Compound; Space group; System; Functional; Result; measured
SnGe2O6; P4_2/mnm; -; r²SCAN; magnetic moment 0.00 Bohr magnetons per atom; -
GaSn2Bi; R3m; -; r2SCAN+rVV10; "theoretical density 6.43 g/cm³; cohesive energy of the solid 3.11 eV per atom; density of states at the Fermi energy 0.05 per eV per atom"; -
inverse spinel NiGa2O4; Imma; -; HSE; magnetic moment 0.00 Bohr magnetons per atom; -
Ti3Sn7O20; Cmmm; -; r²SCAN; "E_hull (compound itself excluded from the hull) 22 meV per atom; cohesive energy of the solid 5.41 eV per atom"; -
Ba2CdTe3; Pnma; K on the Ba site; r2SCAN+rVV10, against HSE06's band edges; "energy separation between the deepest defect level and the nearest band edge 0.21 eV; EA − EV 0.21 eV; classical capture barrier 1.62 eV; acceptor-related photoluminescence band maximum ħω_max 1.57 eV"; -
LaPdGe2; Cmcm; -; r²SCAN; heat of formation -0.89 eV per atom; -
MgTi4N5; I4/m; elements: metals; r2SCANh; ΔE for the lowest-energy site swap of two unlike atoms 0.10 eV; -
DySnSbO6; P312; Ga on the Sn site; the study of a defect (r2SCAN, against HSE06's band edges, with one trapped carrier's self-interaction removed); defect formation energy at mid-gap under the most favorable growth conditions 0.65 eV; -
Th2Ir5B4; Fmmm; -; r²SCAN; "shear modulus of elasticity 125 GPa; modulus of elasticity 321 GPa"; -
rock-salt LuBi; Fm-3m; -; r2SCAN+rVV10; "theoretical density 10.87 g/cm³; cohesive energy of the solid 4.50 eV per atom; density of states at the Fermi energy 0.115 per eV per atom"; -
La18Mn8AuSb36; C2; -; r²SCAN; "shear modulus of elasticity 30 GPa; modulus of elasticity 76 GPa"; -
Sc2N(10-14) slab; R-3m; -; r²SCAN; work function 2.69 eV; -
PtAlO2(01-12) slab; R-3m; -; r²SCAN; surface energy σ 1.48 J/m^2; -
TaPt3(100) slab; Pmmn; -; RPBE; ΔE_ads(CO) at the RPBE level -1.13 eV; -
luzonite-type InGa3N4; -; -; HSE; "calculated direct band gap 2.16 eV; theoretical density 6.40 g/cm³; E_hull (compound itself excluded from the hull) 74 meV per atom"; InGa3N4 (alloy, P63mc): band gap 2.55 eV (film, 105 nm, 295 K, optical transmission)
YIn7Si8O28; C2; -; r2SCANh; calculated band-gap energy 4.75 eV; -